{"compound": "Ag₈Cd₃MnS₃SeSn₄Te₁₂", "space_group": "Pm, No. 6", "method": "HSE06", "calculated band gap [eV]": 0.7}
{"compound": "Ba₂₃BiS₅₆Th₇Y", "space_group": "Cm, No. 8", "method": "HSE06", "calculated band gap [eV]": 2.5}
{"compound": "BeKSb", "space_group": "P6₃/mmc, No. 194", "method": "HSE06", "calculated band gap [eV]": 1.4}
{"compound": "AgZn2AlTe4", "space_group": "P-42m", "method": "G0W0 with spin-orbit coupling", "calculated band gap [eV]": 1.7}
{"compound": "N₁₈NbTaV₁₆", "space_group": "P6̄m2, No. 187", "method": "r2SCAN", "calculated band gap [eV]": 0.0}
{"compound": "TiRuCl7", "space_group": "Pnn2", "method": "r2SCAN", "calculated band gap [eV]": 0.4}
{"compound": "AlGaO₃", "space_group": "Pna2₁, No. 33", "method": "HSE06", "calculated band gap [eV]": 5.4, "lab value": "AlGaO3 (alloy, R-3c): band gap 6.45 eV (film, XPS energy-loss onset)"}
{"compound": "Bi₂Hf₅N₄", "space_group": "P3̄m1, No. 164", "method": "r2SCAN+rVV10", "calculated band gap [eV]": 0.0}
{"compound": "LiNi₂Si₂", "space_group": "I4/mmm, No. 139", "method": "PBEsol", "calculated band gap [eV]": 0.0}
{"compound": "KLiTlMgSbSe4", "space_group": "R3m", "method": "G0W0 with spin-orbit coupling", "calculated band gap [eV]": 1.2}
{"compound": "Cu2ThI6", "space_group": "C2/m", "method": "HSE06", "calculated band gap [eV]": 3.2}
{"compound": "O₂₄Pb₈TcThZr₆", "space_group": "R3, No. 146", "method": "HSE06", "calculated band gap [eV]": 3.2}